Simulation summary

Within r²SCAN+rVV10, the barium calcium silicide BaCaSi [#129] is found to have a calculated E_g (direct) of 0.16 eV.
Experimentally, ZnCu2GeS4 (I-4) has a band gap of 2.25 eV (single crystal, spectroscopic ellipsometry at room temperature). Within HSE06, kesterite ZnCu2GeS4 is found to have a calculated E_g (direct) of 1.91 eV and a calculated E_g^SOC of 1.91 eV.